Computed values

Within PET-OMat-S (machine-learned potential), zircon-type thulium vanadate (uniaxial [110] strain of +2%) is found to have an average volume per atom of 13.4 Å^3/atom. Experimentally, unstrained TmVO4 (I41/amd) has a volume of 12.66 Å³/atom (diffraction). Ag3AuCu2Sn2 (Amm2, No. 38) (-0.75% (001) biaxial strain) was studied in DFT-PBEsol, where its average volume per atom equals 16.8 Å^3/atom. Within DFT-r2SCAN, Cu2Cd2N (P4/mmm, No. 123) (under 6 GPa) is found to have an average volume per atom of 14.6 Å^3/atom. MoCo2Al (P4/mmm, No. 123) (lattice parameters set to TiCo2Al values) was studied in DFT-PBE, where its density of states within about 0.2 eV of the Fermi energy equals 0.665 states/eV per atom, its average electron speed at the Fermi level equals 2.670 10⁵ m/s, its near-EF spin polarization equals 73.40 % and its largest local magnetic moment (spin contribution) equals 1.167 Bohr magnetons. OsSbS (P2_1/c, No. 14) (uniaxial [100] strain of +3%) was studied in DFT-PBEsol, where its energy difference ΔE with respect to the unstrained lattice equals 12.20 meV per atom and its σ_uniaxial (tensile > 0) equals 7.053 GPa. Within PBE+D3(BJ), PbMnI4 (R-3m, No. 166) is found to have a lowest zone-center optical phonon frequency (negative if imaginary) of 16.73 cm^-1. Within rSCAN, tricobalt carbide (Pnma, No. 62) is found to have a density of states within about 0.4 eV of the Fermi energy of 0.875 states/eV per atom, a near-EF spin polarization of -61.07 % and a largest local magnetic moment (spin contribution) of 1.355 Bohr magnetons. Within PET-OMat-S (machine-learned potential), cubic cesium lead bromide (Pm-3m, No. 221) (+3% biaxial strain parallel to (111), zero out-of-plane strain) is found to have an energy difference ΔE with respect to the unstrained lattice of 9.058 meV per atom and a mean in-plane stress (negative in compression) of 1.050 GPa. Hf5Pt3Si8 (Pm) was studied in rev-vdW-DF2, where its enthalpy of formation equals -0.63 eV atom⁻¹. ordered GeS0.5Se1.5 (C2, No. 5) (+1.6% [001] uniaxial strain, lateral dimensions fixed) was studied in DFT-r2SCAN, where its lowest zone-center optical phonon frequency (negative if imaginary) equals 58.47 cm^-1, its mean clamped-ion dielectric constant equals 6.117 and its long-wavelength refractive index n∞ averaged over polarisation directions equals 2.473. BaAl2HfO6 (P4/mmm, No. 123) (under 2.5 GPa) was studied in optB86b-vdW, where its calculated bandgap equals 2.11 eV. BiGaO3 (C2/m, No. 12) (uniaxial [001] strain of +1.6%) was studied in DFT-PBE, where its energy difference ΔE with respect to the unstrained lattice equals 1.439 meV per atom and its σ_uniaxial (tensile > 0) equals 1.921 GPa.